Computed values

CuAu-ordered Ga0.5Al0.5N (P-4m2); PBEsol; lattice constant a 3.143 Å; lattice constant c 4.425 Å; density 4.737 g/cm³; mean distance to the nearest neighbour 1.909 Å; shortest distance from Ga to its first shell of neighbours 1.949 Å; longest distance from Ga to its first shell of neighbours 1.949 Å
rhombohedral NaNCO (R3m), under 8 GPa pressure; r²SCAN; lattice constant a 3.261 Å; lattice constant c 15.01 Å; density 2.342 g/cm³; mean distance to the nearest neighbour 1.464 Å; shortest distance from N to its first shell of neighbours 1.177 Å; longest distance from N to its first shell of neighbours 1.177 Å; vs experimental value: NaNCO (F5_1 type, R3m) at ambient pressure: density = 1.937 g/cm³; NaNCO (R3m) at ambient pressure: a = 3.576, c = 15.1 Å
orthorhombic ordered Mg0.5Zn0.5S0.5Se0.5 (Pmm2), ε_biax = +0.8% in the (010) plane; PBEsol; lattice constant a 3.987 Å; lattice constant b 3.972 Å; lattice constant c 5.711 Å; density 3.685 g/cm³; mean distance to the nearest neighbour 2.405 Å; shortest distance from Se to its first shell of neighbours 2.440 Å
zinc-blende ZnO; PBEsol; lattice constant a 4.559 Å; density 5.706 g/cm³; mean distance to the nearest neighbour 1.974 Å; vs experimental value: a = 4.47 Å (zinc-blende); ZnO (wurtzite, P63mc): density = 5.67 g/cm³ (300 K)
WMoIrCu (Pmm2); PBEsol; lattice constant a 2.712 Å; lattice constant b 4.355 Å; lattice constant c 4.772 Å; density 15.78 g/cm³; mean distance to the nearest neighbour 2.679 Å
B1 SrS, under 6 GPa pressure; PBEsol; lattice constant a 5.787 Å; density 4.101 g/cm³; mean distance to the nearest neighbour 2.894 Å; shortest distance from Sr to its first shell of neighbours 2.894 Å; longest distance from Sr to its first shell of neighbours 2.894 Å; change in volume -8.813 %; vs experimental value: SrS (Fm-3m) at ambient pressure: a = 6.02 Å (298 K); SrS (cubic, Fm-3m) at ambient pressure: density = 3.67 g/cm³ (theoretical density)
tetragonal ZnCu2Ni (P4/mmm); PBEsol; lattice constant a 3.541 Å; lattice constant c 3.647 Å; density 9.119 g/cm³; mean distance to the nearest neighbour 2.504 Å; vs experimental value: a = 3.635, c = 3.635 Å
beta-Sn (I4_1/amd), under 4 GPa pressure; PBEsol; lattice constant a 5.711 Å; lattice constant c 3.099 Å; density 7.801 g/cm³; mean distance to the nearest neighbour 2.959 Å; shortest distance from Sn to its first shell of neighbours 2.959 Å; longest distance from Sn to its first shell of neighbours 3.099 Å; vs experimental value: Sn (I41/amd) at ambient pressure: density = 7.2984 g/cm³ (293 K); Sn (white, I41/amd) at ambient pressure: a = 5.831, c = 3.176 Å